First-principles data

Calculations on LaY5Bi6 [C2/m, No. 12] with AM05 (remark: doubtful: it includes the strain energy of another functional's geometry) yield an E_form of -0.9 eV per atom.
Calculations on NaAlSiSe4 [I-4, No. 82] with DFT-PBEsol yield an electron band mass of 0.30 mₑ.
With r²SCAN+D3(BJ), we obtain for As2S2Se [R3m, No. 160] (biaxially strained by -0.5% in the (0001) plane) (remark: doubtful) a harmonic average of the effective mass of holes over crystal directions of 1.200 mₑ.
Calculations on CoNiAl3 [Imm2, No. 44] (biaxially strained by -0.5% in the (100) plane) with PET-OMat-S (machine-learned potential) yield a volume per atom of 13 Å³/atom.
With DFT-PBEsol, we obtain for Fe4Pt3Pd [Pmmm, No. 47] a lowest zone-centre optic mode frequency (negative when imaginary) of 86.80 cm-1.
Calculations on La3MnFeSb3O14 [R-3m, No. 166] with DFT-HSE06 yield a magnetic moment per atom of 0.4 μB/atom.
Calculations on Bi3SbSeTe5 [R3m, No. 160] with PET-OMat-S+D3(BJ) (machine-learned potential) yield a lowest zone-centre optic mode frequency (negative when imaginary) of 18.37 cm-1.
With GFN1-xTB (tight binding), we obtain for In8As7Sb [P-4m2] (remark: without LO-TO splitting) a top zone-centre optical mode of 228 cm-1.
With G0W0+BSE, we obtain for scheelite-type CaMoO4 [I41/a] (+6.75% shear strain between [110] and [001]) an Eb (lowest direct exciton) of 1.427 eV, a photon energy of the first optically allowed exciton resonance of 4.491 eV and a n(589 nm) with excitonic effects of 2.031. As measured, unstrained CaMoO4 (powellite, I41/a) has a refractive index of 1.97 (at 589 nm, single listed index).
Calculations on C4H12F4O2S2Sn2 [P-1, No. 2] (at a pressure of 4.5 GPa) with DFT-HSE06 yield a computed min. direct gap of 5.211 eV.
With HSE06+D3, we obtain for SiF4 [C2/c, No. 15] (biaxially strained by +1% in the (001) plane) a computed min. direct gap of 10.29 eV, a strain energy per atom of -0.196 meV/atom and a half-trace of the in-plane stress tensor (compression negative) of 0.171 GPa.
With DFT-r2SCAN, we obtain for ZnGeAs2 [Fdd2, No. 43] a volume per atom of 23 Å³/atom. As measured, ZnGeAs2 (I-42d) has a volume of 22.40 Å³/atom (diffraction).
With DFT (LDA), we obtain for RuPd2NiSi4 [Pm, No. 6] (remark: doubtful: it includes the strain energy of another functional's geometry) an E_form of -0.6 eV per atom.
With HSE06+D3, we obtain for C7H5Br2NO2 [P-1, No. 2] (at a pressure of 1.5 GPa) a computed min. direct gap of 3.801 eV.
Calculations on HfPo [P63/mmc, No. 194] with DFT-r2SCAN yield a lowest zone-centre optic mode frequency (negative when imaginary) of 73.21 cm-1.
With TM, we obtain for Ga2Al2AsSb3 [C2] (remark: doubtful: the cell isn't fully relaxed) an E_form of -0.1 eV per atom.
With r²SCAN+rVV10, we obtain for AgCuSe6 [C2/m, No. 12] a mean density of states in a window of roughly ±0.2 eV centred on EF of 0.333 states/eV per atom.
Calculations on PbZn4SSe4 [I-4m2, No. 119] with DFT-HSE06 yield a computed band-gap energy of 1.6 eV.
Calculations on Na4TeO5 [I4] (+0.5% biaxial strain in the (110) plane) with HLE16 yield an electron band mass of 0.97 mₑ.
With mBJ, we obtain for diamond cubic Si [Fd-3m] a lowest photon energy hν with α ≥ 10 μm⁻¹ of 3.216 eV, a reflectance R at λ = 589 nm of 32.18 %, a real refractive index (589 nm) of 3.622, an optical constant k at λ = 589 nm of 0.000, a real refractive index (193 nm) of 1.141 and an optical constant k at λ = 193 nm of 2.854. When Si (Fd-3m) is measured, the refractive index is 3.4975 (diamond, at 1350 nm).
With OFR2, we obtain for GeCSi6 [Cmm2, No. 35] a computed band-gap energy of 0.0 eV.
With rVV10, we obtain for C4H11NO2 [P21/c, No. 14] (at a pressure of 4.5 GPa) (remark: without LO-TO splitting) a top zone-centre optical mode of 3363 cm-1.
Calculations on Mg2PbCl6 [P-31m, No. 162] (+3% biaxial strain parallel to (0001), zero out-of-plane strain) with DFT-r2SCAN (remark: doubtful) yield a harmonic average of the effective mass of holes over crystal directions of 1.088 mₑ.
Calculations on Ca2C [Fm-3m, No. 225] with DFT-PBEsol yield a Poisson's ratio from the Hill-averaged bulk and shear moduli of 0.274, a polycrystalline longitudinal elastic wave velocity vl of 6.206 km s⁻¹, a transverse wave speed cT in a polycrystalline solid of 3.463 km s⁻¹ and a θD from elastic constants of 422.6 K.